DFT results

Crystal	Space group	Case	Method	Volume [Å³ per atom]	measured
trigonal BaSr2Sb2	P-3m1, trigonal	-	PBEsol+D3	38.2	-
orthorhombic CaPdO3	Cmcm, orthorhombic	-	r²SCAN	11.3	-
monoclinic Zn5S2SeTe2	Cm, monoclinic	(001) in-plane biaxial strain of -1%	r²SCAN	23.3	-
tetragonal LuScSi	I4/mmm, tetragonal	-	r²SCAN	21.7	-
cubic Pt3Cd	Pm-3m, cubic	-	AM05	15.7	-
tetragonal ZnCdAt4	I-4, tetragonal	1:1 superlattice	rev-vdW-DF2	43.3	-
Zr2AgCu	P4mm	-	r2SCAN+SOC	18.7	-
orthorhombic AuAg	Pmmn, orthorhombic	-	EAM (force field)	16.9	-
rhombohedral Zn5Se4Te	R3m, rhombohedral	-	PBEsol	23.4	-
cubic Sr2AlVO6	Fm-3m, cubic	-	vdW-DF-cx	11.0	-
orthorhombic Ga3AlNAs3	Amm2, orthorhombic	-	PBEsol	19.6	-
orthorhombic Al3Ga2PAs4	Imm2, orthorhombic	-	optB88-vdW	22.9	-
tetragonal Ti2Ag	I4/mmm, tetragonal	ε_[100] = +1%, uniaxial	LDA	16.1	-
GaAl4P5	I-4	+1% biaxial strain in the (110) plane	TM	20.4	-
monoclinic HfPtHg	P2_1/m, monoclinic	-	MACE-MPA-0 (machine-learned potential)	19.3	-
rhombohedral TaS2	R-3m, rhombohedral	ε_[1-100] = -0.8%, uniaxial	HSE06+D3(BJ)	18.3	unstrained TaS2 (Fmm2): volume 35.06 Å³/atom (diffraction)